Calculated properties

## ZnSe, biaxially strained by -2% in the (111) plane
PBE results
average volume per atom: 23 Å^3/atom
measured: unstrained ZnSe (F-43m): volume 22.55 Å³/atom (diffraction)